First-principles data

CaSrO$_4$ [C2] (+1.5% (001) biaxial strain) was studied in PBE0, where its calculated minimum direct band gap equals 6.298 eV.

Cs$_2$H$_2$S [I4/mmm] (at the lattice parameters of Rb$_2$H$_2$S) was studied in DSH, where its calculated minimum direct band gap equals 4.905 eV.

GaNaS$_2$ [P$\bar{3}$m1] was studied in evGW0@r2SCAN, where its calculated minimum direct band gap equals 3.533 eV.

Within rev-vdW-DF2, Y$_2$CN$_2$O$_2$ [P6$_3$/mmc] (uniaxial [0001] strain of +0.75%) is found to have a calculated minimum direct band gap of 3.808 eV.

Within HSE06, Pb2MgSSe2 [Imm2] (-0.75% uniaxial strain along [100]) is found to have a calculated minimum direct band gap of 1.640 eV.

Au2TiF6 [P-31m] was studied in r2SCANh, where its calculated minimum direct band gap equals 2.107 eV.

SnHgK$_2$Se$_4$ [I$\bar{4}$2m] (+1.5% (001) biaxial strain) was studied in PBEsol, where its calculated minimum direct band gap equals 1.556 eV.

ZnGa2GeN4 [Pmm2] (on the lattice of ZnGa2SnN4) was studied in HSE12, where its calculated minimum direct band gap equals 1.823 eV. Experimentally, unstrained ZnGa2GeN4 (alloy, P63mc) has a band gap of 3.02 eV.

Within PBEsol, Zn$_2$HgCdMg$_2$Te$_6$ [P2] (+2.4% (001) biaxial strain) is found to have a calculated minimum direct band gap of 0.433 eV.

Within LDA, GaNaO$_2$ [R$\bar{3}$m] (+3% (0001) biaxial strain) is found to have a calculated minimum direct band gap of 3.174 eV.

Within HISS, BaSrAgBi [F-43m] (+4.5% biaxial strain in the (111) plane, other dimensions held) is found to have a calculated minimum direct band gap of 0.439 eV, a strain energy of 27.81 meV/atom and a mean in-plane stress (negative in compression) of 2.501 GPa.

Na$_2$KCsSe$_2$ [P4mm] (at the lattice parameters of CsKNa$_2$S$_2$) was studied in r2SCAN0, where its calculated minimum direct band gap equals 4.354 eV.

Within GW (G0W0 from HSE06), CuAu-ordered CuAlSe2 [P-4m2] (+0.8% uniaxial strain along [110]) is found to have a calculated minimum direct band gap of 2.330 eV. In the lab, unstrained CuAlSe2 (chalcopyrite, I-42d) shows a band gap of 2.7 eV (298 K).

Ta$_2$Sr$_4$O$_9$ [P6$_3$/m] was studied in HSE06, where its calculated minimum direct band gap equals 6.049 eV.

SnRhHfLi [F$\bar{4}$3m] was studied in rSCAN, where its calculated minimum direct band gap equals 1.996 eV.

Within WC, BaMg2S3 [Immm] is found to have a calculated minimum direct band gap of 2.080 eV.